Computed values

ZrSi2N4 (space group Pm), +1% uniaxial strain along [100] by GFN1-xTB (tight binding) (remark: doubtful: it relaxed to a cell whose proportions differ from the given one's by over 8%) → total energy per atom referenced to zero strain -10.65 meV/atom, σ (uniaxial, tension positive) 1.690 GPa
Ga2AsSb (space group P3m1) by PBEsol → ΔHf -0.17 eV atom⁻¹
chalcopyrite AgAlSe2 (space group I-42d), +1.5% biaxial strain in the (110) plane by PET-MAD-S 1.6 (machine-learned potential) (remark: without LO-TO splitting) → highest optical phonon frequency at Γ 347 1/cm
cubic AlAs, +1.5% uniaxial strain along [111], other dimensions held by MACE-MPA-0 (machine-learned potential) (remark: without LO-TO splitting) → highest optical phonon frequency at Γ 325 1/cm [experiment: unstrained AlAs (zinc blende, F-43m): highest zone-centre phonon = 363 cm⁻¹ (Raman)]